First-principles data

With r²SCAN+rVV10, we obtain for Sr3Pd2 (I4/mmm) a bulk modulus of 30 GPa. Calculations on calcite-type GaBO3 with r2SCAN yield a bulk modulus of 215 GPa. With r2SCAN, we obtain for CdBa2As2 (Cmc21, no. 36) a bulk modulus of 38 GPa. With r2SCAN, we obtain for Ti3ZrN4 (Pm-3m, no. 221) a bulk modulus of 282 GPa. With r2SCAN, we obtain for GaAuV6 (Pm-3, no. 200) a bulk modulus of 148 GPa. With r2SCAN, we obtain for FeScGe2 (Pbam, no. 55) a bulk modulus of 106 GPa. With r²SCAN+rVV10, we obtain for BiYSe3 (R3m, no. 160) a bulk modulus of 34 GPa. With r2SCAN, we obtain for CdPtSc4 (F-43m, no. 216) a bulk modulus of 79 GPa. With r2SCAN, we obtain for ZnCu3 (P-6m2, no. 187) a bulk modulus of 146 GPa. Calculations on PdSO3 (P21/m, no. 11) with r²SCAN+rVV10 yield a bulk modulus of 49 GPa. With r2SCAN, we obtain for TlDy6Si2 (P-62m, no. 189) a bulk modulus of 67 GPa. With r²SCAN+rVV10, we obtain for Nd2MgSb4 (P-4m2) a bulk modulus of 58 GPa. Calculations on PtCuO2 (Pmmm, no. 47) with r2SCAN yield a bulk modulus of 186 GPa. Calculations on Ba3Nb16O23 (Cmmm) with r2SCAN yield a bulk modulus of 195 GPa. Calculations on pyrochlore Sn2Nd2O7 with r2SCAN yield a bulk modulus of 181 GPa. Measurements on it find a bulk modulus of 199 GPa (polycrystal, ultrasonic resonance). Calculations on CuYBaTe3 (Cmcm, no. 63) with r²SCAN+rVV10 yield a bulk modulus of 42 GPa. Calculations on NpAc6O12 (R-3, no. 148) with r2SCAN yield a bulk modulus of 115 GPa. Calculations on HfN (P63/mmc, no. 194) with r2SCAN yield a bulk modulus of 274 GPa. Experimentally, HfN (rock salt, Fm-3m) has a bulk modulus of 306 GPa (from single-crystal elastic constants). With r²SCAN+rVV10, we obtain for ScBiSr2O6 (P21/c, no. 14) a bulk modulus of 145 GPa. With r2SCAN, we obtain for WMn3B4 (Pm) a bulk modulus of 255 GPa. Calculations on IrY3O6 (R-3, no. 148) with r2SCAN yield a bulk modulus of 104 GPa. Calculations on Sc3N2 (R-3m, no. 166) with r2SCAN yield a bulk modulus of 123 GPa. Calculations on rhombohedral GeSe with r²SCAN+rVV10 yield a bulk modulus of 39 GPa. Experiment gives GeSe (Pnma) a bulk modulus of 37.9 GPa. With r²SCAN+rVV10, we obtain for CsCl-type PdSc a bulk modulus of 126 GPa. Calculations on CaSc2Te4 (C2/m) with r2SCAN yield a bulk modulus of 33 GPa. With r2SCAN, we obtain for Zr8C4O3 (R-3m) a bulk modulus of 195 GPa. Calculations on CaNiIn2 (Cmcm) with r²SCAN+rVV10 yield a bulk modulus of 67 GPa. Calculations on antifluorite Sr2Si with r2SCAN yield a bulk modulus of 31 GPa. Calculations on GaAcN (R-3m, no. 166) with r2SCAN yield a bulk modulus of 87 GPa. Calculations on Fe5CoGe6 (P2/m) with r2SCAN yield a bulk modulus of 123 GPa. With r²SCAN+rVV10, we obtain for Cd3TeS2 (Fdd2, no. 43) a bulk modulus of 55 GPa. Calculations on Y3InN (Pm-3m) with r2SCAN yield a bulk modulus of 92 GPa.